Computed values

compound, space group, theory, remark, result, experiment
LaPtSi, "I4_1md, No. 109", r²SCAN, -, E_form -1.25 eV/atom, -
ZnBe2N2, P63mc, HSE06, -, E_form -0.70 eV/atom, -
Cs2FeAuF6, "Fm-3m, No. 225", r²SCAN, -, r2SCAN saturation magnetization μ_0M_s 0.00 T, -
Ir3Ga2S2, R-3m, r²SCAN, -, E_form -0.34 eV/atom, -
NaV2O4, "Cmcm, No. 63", r²SCAN, -, E_form -2.53 eV/atom, -
Cs4KF5, R-3m, HSE06, -, calculated Eg 7.32 eV, -
CeEuPt2, "Fm-3m, No. 225", GGA-PBE, -, mean atomic volume 23.0 Å3/atom, -
aluminum phosphate (AlPO4), "Cmcm, No. 63", r²SCAN, -, bulk modulus B 135 GPa, bulk modulus 118 GPa
Os3Sn3Si4, "Im-3m, No. 229", GGA-PBE, -, calculated Eg 0.00 eV, -
Cs2NiSb2, "Immm, No. 71", r²SCAN, the magnetic order is undecided, total magnetic moment per atom 0.00 μB per atom, -
TaOsSi, "Ima2, No. 46", GGA-PBE, -, total magnetic moment per atom 0.00 μB per atom, -
Sc4N2S3, "Pnna, No. 52", r²SCAN, -, mean atomic volume 17.2 Å3/atom, -
Ba2Cd, "I4/mmm, No. 139", r2SCAN+rVV10, -, total magnetic moment per atom 0.00 μB per atom, -
CaIr3In4, "P4/mmm, No. 123", r²SCAN, -, mean atomic volume 21.6 Å3/atom, -
CeCo2Si2, "I4/mmm, No. 139", r²SCAN, -, total magnetic moment per atom 0.08 μB per atom, -
LiIn2AlCl6, "P-3m1, No. 164", r2SCAN+rVV10, -, total magnetic moment per atom 0.00 μB per atom, -
KBa2GdO4, "I-42m, No. 121", r²SCAN, the magnetic order is undecided, maximum local magnetic moment 6.81 μ_B; Js 0.55 T; energy of the lowest non-ferromagnetic order relative to the ferromagnetic state 0.0 meV per magnetic atom, -
Na4SnSe4, "P-42_1c, No. 114", r2SCAN+rVV10, -, modulus of rigidity (G) 9.8 GPa; E 26 GPa, -
LiBeH3, R-3c, r²SCAN, -, E_form -0.16 eV/atom, -
sulvanite-type copper tantalum selenide, "P-43m, No. 215", GGA-PBE, -, mean atomic volume 23.5 Å3/atom, -
NaMg2InTe4, I-42m, DD-r2SCANH with spin-orbit coupling, -, DD-r2SCANH minimum direct gap minus fundamental gap 0.00 eV, -
NaAgMnI4, "I-4, No. 82", r²SCAN, -, crystal density 4.10 g/cm^3; energy above the lowest-energy combination of other phases 31 meV/atom; E_coh 2.58 eV/atom, -
Mn2Cu4InSn, "P4/mmm, No. 123", r²SCAN, -, bulk modulus B 113 GPa, -
Li2Ni3O6, "C2/m, No. 12", r²SCAN, -, calculated Eg 0.41 eV, -